Q: What does r2SCAN+rVV10 give for CuScTe2 (space group C2/m)?
A: The bulk modulus is 50 GPa.

Q: What does r2SCAN+rVV10, averaged at 300 K give for brownmillerite Al2Ca2O5?
A: The mean hole mass is 1.35 mₑ.

Task: estimate the r2SCAN+rVV10 result for TaZrS4 (space group P2/m, No. 10).
Answer: magnetic moment 0.00 μB per atom

Task: estimate the DFT (r2SCAN) result for IrRh2Te6 (space group C2/m, No. 12).
Answer: formation energy -0.43 eV per atom

Task: estimate the hybrid DFT (HSE06) result for zinc-blende GaAs (space group F-43m).
Answer: calculated least direct gap 1.36 eV
Measurements on it find a band gap of 1.42 eV (zincblende, 300 K, spectroscopic ellipsometry).

Q: What does DFT (r2SCAN) give for a (130)-oriented surface of BiMg2O6As (space group Cmcm, No. 63)?
A: The surface energy is 0.75 J/m².

Task: estimate the DFT (r2SCAN) result for Zr3Y2Ge4 (space group Pnma, No. 62).
Answer: largest atomic moment 0.34 μB, magnetisation 0.09 T, size of the spin polarisation at Fermi level 10 % and lead of parallel spins over the best other order 4 meV per magnetic atom

Task: estimate the DFT (r2SCAN) result for a (101)-oriented surface of Ni2Si (space group I4/mmm, No. 139) (nonmagnetic calculation).
Answer: surface energy 1.58 J/m²

Q: What does DFT (r2SCAN) give for W5TaLa36O72 (space group P-1, No. 2) (remark: the magnetic order is undecided)?
A: The magnetic moment is 0.01 μB per atom.

Task: estimate the HSE06+D3 result for wurtzite-derived Zn2PN3.
Answer: magnetic moment 0.00 μB per atom

Task: estimate the hybrid DFT (HSE06) result for GdBiS3 (space group R3c).
Answer: calculated band gap 2.37 eV

Q: What does HSE06+D3 give for Mo8ClF47 (space group I4mm)?
A: The volume is 18.3 Å³ per atom.